DFT results

We ran PET-OMAD-S (machine-learned potential) on RuCoAl2 (space group P4/mmm) and found that its bulk modulus B is 191 GPa. We ran HSE06@PBE on BaS3 (space group P-421m, No. 113) (-3% (110) biaxial strain) and found that its calculated band gap is 2.24 eV. When BaS3 (P-421m) is measured, the band gap is 2.51 eV (nanostructure, diffuse reflectance). We ran DFT (PBEsol) on ScAg2 (space group I4/mmm) and found that its in-plane ρλ product is 15.57 10⁻¹⁶ Ω m² and its ρλ along the c-axis is 16.40 10⁻¹⁶ Ω m². We ran DFT (r2SCAN) on TiWC (space group I-4m2, No. 119) and found that its bulk modulus B is 226 GPa. We ran RPBE on anti-CdI2-type Ta2C (-2.4% (0001) biaxial strain) and found that its mean atomic volume is 13.7 Å³ per atom. Experiment gives unstrained Ta2C (P-3m1) a volume of 13.77 Å³/atom (293 K, diffraction). We ran GLLB-SC on zinc-blende SiGe (space group F-43m) (+1% biaxial strain in the (001) plane) and found that its calculated Eg^dir is 2.016 eV. We ran DFT-LDA on SnCuSc (space group F-43m, No. 216) (remark: without LO-TO splitting) and found that its maximum zone-center phonon frequency (no LO-TO splitting) is 241 cm-1. When Ta (space group Im-3m, No. 229) (under an applied pressure of 3 GPa) is calculated with DFT (r2SCAN), the mean atomic volume is 17.8 Å³ per atom. When Ta (Im-3m) at ambient pressure is measured, the volume is 18.01 Å³/atom (diffraction). When TiTaC2 (space group P4/mmm, No. 123) (periodic 1/1 multilayer) is calculated with DFT (PBE), the mean atomic volume is 10.8 Å³ per atom. When Co4ScHfSi4 (space group Cmmm, No. 65) is calculated with PET-OMAD-S (machine-learned potential), the transverse sound velocity vt of the polycrystalline aggregate is 3.696 km/s and the Debye temperature (elastic) is 519.1 K. When GaAs is calculated with r2SCAN+D3(BJ), the calculated band gap is 1.08 eV. Experimentally, it has a band gap of 1.4 eV (zincblende). We ran DFT (PBEsol) on wurtzite CdS (space group P63mc, No. 186) and found that its bulk modulus B is 62 GPa. In experiments on it, the bulk modulus is 61.5 GPa.